Computed values

orthorhombic lithium superoxide, compare: mixture
functional: PBE
Eg (PBE): 0.00 eV

cubic barium yttrium tantalate, compare: mixture
functional: PBE
Eg (PBE): 3.46 eV
experimental value: band gap 4.6 eV (powder, diffuse reflectance)